{"compound": "HfSi2Ge3N8", "space_group": "C2/m", "method": "DFT (PBEsol)", "electron effective mass m* [m_0]": 0.27}
{"compound": "cubic potassium tantalate", "system": "-1.2% uniaxial strain along [001]", "method": "r2SCAN meta-GGA", "calculated density [g/cm3]": 7.065, "mean distance to the closest neighbouring atom [angstrom]": 2.149, "shortest Ta–neighbor distance in the first coordination shell [angstrom]": 1.971, "distance from Ta to its farthest first-shell neighbor [angstrom]": 1.999, "strain averaged over the two transverse directions [%]": 0.187, "measured": "unstrained KTaO3 (cubic perovskite, Pm-3m): density = 7.012 g/cm³"}
{"compound": "Mg2Sr2SiGe", "space_group": "P4mm", "method": "DFT-LDA", "density of states within about 0.2 eV of the Fermi energy [states/eV per atom]": 0.113}
{"compound": "scheelite-type strontium molybdate", "method": "PET-MAD-S 1.6 (machine-learned potential)", "Tr(κ_L)/3 at 300 K [W m⁻¹ K⁻¹]": 3.630, "lattice thermal conductivity κ_⊥ (normal to c) at 300 K [W m⁻¹ K⁻¹]": 3.917, "c-axis lattice thermal conductivity at 300 K [W m⁻¹ K⁻¹]": 3.055, "directionally averaged lattice thermal conductivity at 300 K without isotope scattering [W m⁻¹ K⁻¹]": 3.688, "measured": "thermal conductivity = 4.2 W/(m K) (in the basal plane, 300 K), thermal conductivity = 4.16 W/(m K) (along c, 295 K, quoted from Flournoy and Brixner 1965)"}
{"compound": "TaCs3S2Se2", "space_group": "Fmm2", "system": "-2% biaxial strain in the (001) plane", "method": "DFT (PBEsol)", "V/N [Å³ per atom]": 36.5}
{"compound": "Cd2Pb2S3Te", "space_group": "Cm", "method": "DFT (PBEsol)", "remark": "doubtful", "static ε_r": 60.1}
{"compound": "ZnSiO3", "space_group": "Amm2", "method": "HSE06 hybrid DFT", "ΔH_f [eV atom⁻¹]": -2.29, "measured": "ZnSiO3 (phase not stated): formation enthalpy = -1262 kJ/mol"}
{"compound": "SiGeO4", "space_group": "P1", "system": "+0.5% biaxial strain in the (100) plane", "method": "r2SCAN meta-GGA", "lowest Γ-point phonon frequency excluding acoustic modes (imaginary reported as negative) [1/cm]": 64.21, "one-third of the trace of the high-frequency dielectric tensor": 2.627, "orientationally averaged refractive index in the long-wavelength limit": 1.621}
{"compound": "orthorhombic tridymite (silica)", "space_group": "C222_1", "system": "+1% biaxial strain in the (001) plane, other dimensions held", "method": "r2SCAN meta-GGA", "computed bandgap [eV]": 6.29, "measured": "unstrained SiO2 (quartz, P3121): band gap = 9.0 eV (approximate)"}
{"compound": "Bi2N", "space_group": "I4_1/amd", "method": "r2SCAN meta-GGA", "lowest Γ-point phonon frequency excluding acoustic modes (imaginary reported as negative) [1/cm]": -208.2}
{"compound": "In2Ni6N", "space_group": "Fm-3m", "method": "DFT-LDA", "V/N [Å³ per atom]": 11.3}
{"compound": "In4AlPBi4", "space_group": "I-4m2", "method": "DFT (PBEsol)", "remark": "doubtful; metallic, and in good metals electrons carry most of the heat; the lattice part leaves out scattering by electrons, so may be too high", "Tr(κ_L)/3 at 300 K [W m⁻¹ K⁻¹]": 2.167, "lattice thermal conductivity κ_⊥ (normal to c) at 300 K [W m⁻¹ K⁻¹]": 2.617, "directionally averaged lattice thermal conductivity at 300 K without isotope scattering [W m⁻¹ K⁻¹]": 2.168}
{"compound": "Ca2BaS3", "space_group": "Immm", "method": "HSEsol", "computed minimum direct band gap [eV]": 2.878}
{"compound": "Zn2AgLi", "space_group": "Fm-3m", "method": "N12", "V/N [Å³ per atom]": 14.7}
{"compound": "AlYF6", "space_group": "Fm-3m", "method": "r2SCAN+rVV10", "V/N [Å³ per atom]": 15.6}
{"compound": "Mg2STe", "space_group": "R3m", "system": "+3% shear strain between [1-100] and [0001]", "method": "DFT (PBEsol)", "remark": "without LO-TO splitting", "ω_max(Γ) [1/cm]": 367}
{"compound": "Zn4SeS2Te", "space_group": "Cm", "method": "PET-OMat-S (machine-learned potential)", "V/N [Å³ per atom]": 23.3}
{"compound": "Pd5Rh", "space_group": "P4/mmm", "system": "-2% biaxial strain in the (100) plane", "method": "PET-OMat-S (machine-learned potential)", "remark": "without LO-TO splitting", "ω_max(Γ) [1/cm]": 226}
{"compound": "α-tin monosulfide", "method": "HSE06 hybrid DFT", "lattice constant a [angstrom]": 11.40, "lattice constant b [angstrom]": 3.966, "lattice constant c [angstrom]": 4.483, "calculated density [g/cm3]": 4.941, "mean distance to the closest neighbouring atom [angstrom]": 2.622, "shortest Sn–neighbor distance in the first coordination shell [angstrom]": 2.622, "measured": "a = 11.19, b = 3.98, c = 4.33 Å (295 K, synchrotron powder XRD, on the paper's own axes), density = 5.197 g/cm³ (herzenbergite, GeS type, 298 K, X-ray diffraction)"}
{"compound": "WOF3", "space_group": "Cmcm", "method": "HSE06 hybrid DFT", "density of states within about 0.4 eV of the Fermi energy [states/eV per atom]": 0.414}
{"compound": "SnHgRb2Te4", "space_group": "I-42m", "method": "PET-OMAD-S (machine-learned potential)", "ΔH_f [eV atom⁻¹]": -0.56}
{"compound": "Al4P2AsSb", "space_group": "R3m", "system": "at 4 GPa", "method": "GFN1-xTB (tight binding)", "V/N [Å³ per atom]": 21.1}
{"compound": "RhNiIn2", "space_group": "Fm-3m", "method": "WC", "computed bandgap [eV]": 0.00}
{"compound": "ZnSc2GeO6", "space_group": "R-3", "method": "SevenNet-0 (machine-learned potential)", "ΔH_f [eV atom⁻¹]": -2.50}
{"compound": "ZrTa2CN2", "space_group": "I4mm", "method": "DFT (PBEsol)", "ΔH_f [eV atom⁻¹]": -1.21}
{"compound": "Sc2CSb", "space_group": "P6_3/mmc", "method": "r2SCAN meta-GGA", "ΔH_f [eV atom⁻¹]": -0.92}
{"compound": "Cu2SrO2", "space_group": "I4_1/amd", "method": "r2SCAN meta-GGA", "lowest Γ-point phonon frequency excluding acoustic modes (imaginary reported as negative) [1/cm]": 56.79, "Tr(κ_L)/3 at 300 K [W m⁻¹ K⁻¹]": 2.730, "lattice thermal conductivity κ_⊥ (normal to c) at 300 K [W m⁻¹ K⁻¹]": 2.612, "c-axis lattice thermal conductivity at 300 K [W m⁻¹ K⁻¹]": 2.964, "directionally averaged lattice thermal conductivity at 300 K without isotope scattering [W m⁻¹ K⁻¹]": 2.742}
{"compound": "NiIr2", "space_group": "P-3m1", "system": "+1% uniaxial strain along [11-20]", "method": "HSE06 hybrid DFT", "remark": "without LO-TO splitting", "ω_max(Γ) [1/cm]": 262}
{"compound": "NbInPb", "space_group": "Cmcm", "system": "on the lattice of NbInSn", "method": "PET-OMAD-S (machine-learned potential)", "lowest Γ-point phonon frequency excluding acoustic modes (imaginary reported as negative) [1/cm]": 63.34}
{"compound": "AuIn", "space_group": "P4/nmm", "method": "PET-MAD-S 1.6 (machine-learned potential)", "V/N [Å³ per atom]": 21.9}
{"compound": "Sr2AuBiO6", "space_group": "C2/m", "method": "r2SCAN+D3(BJ)-ATM", "remark": "doubtful: it includes the strain energy of another functional's geometry", "ΔH_f [eV atom⁻¹]": -1.78}
{"compound": "Cd3Al2Se6", "space_group": "R3", "method": "r2SCAN meta-GGA", "calculated density [g/cm3]": 4.707, "mean distance to the closest neighbouring atom [angstrom]": 2.465, "lattice constant a [angstrom]": 7.266, "lattice constant c [angstrom]": 20.03, "mean nearest-neighbour (NN) distance of cadmium for a coordination number of 4 [angstrom]": 2.645}